Simulation summary

A15 elemental iron (001), 9.4 Å film
functional: HSE06
work function: 3.64 eV
measured: Fe (Im-3m): work function 4.67 eV ((001) face)

Mg₆MnGa₂ intermetallic (P-62m, #189), (10-10) surface, 6.9 Å film
functional: r2SCAN
remark: not the ground state
work function: 3.90 eV

YPd2Au8, (100) film, about 7 Å thick (on the ordered crystal's own axes), with Cu for the outermost Au
functional: MVS
remark: doubtful
work function: 4.45 eV

TiCo₂Al intermetallic (Imm2, #44), (100) surface, 9.2 Å film
functional: r2SCAN
remark: doubtful: a missing or small moment may come from starting with too little spin, or none
work function: 4.43 eV

TiVCoAl, (110) film, about 8 Å thick, with Zn for the outermost Al
functional: PBEsol
work function: 4.34 eV

strontium ruthenium silver phosphide SrRuAgP (P4/nmm, #129), (100) surface, 4.0 Å film
functional: PBEsol
work function: 3.99 eV

PtCu4Ga (P-3m1), (10-10) surface, 10.8 Å film
functional: r2SCAN
work function: 4.66 eV

Ba₂Sr₂Zn intermetallic, (001)-oriented slab, about 13 Å thick (on the ordered crystal's own axes)
functional: PBEsol
work function: 2.63 eV

Pt2Pd3Zn2, (100) film, about 13 Å thick (on the ordered crystal's own axes)
functional: vdW-DF-cx
work function: 4.62 eV

zirconium(IV) telluride (ZrTe₂) (P6₃mc, #186), atomically thin sheet, 2 layers
functional: r2SCAN+rVV10
remark: doubtful: the result may have an error that comes from the set-up or the analysis
work function: 4.99 eV

VCr intermetallic (Fd-3m, #227), (111) surface, 16.6 Å film
functional: r2SCAN+rVV10
work function: 4.19 eV

W₂Mo intermetallic, (101)-oriented slab, about 12 Å thick ({310} on the underlying cubic axes)
functional: PBEsol
work function: 4.18 eV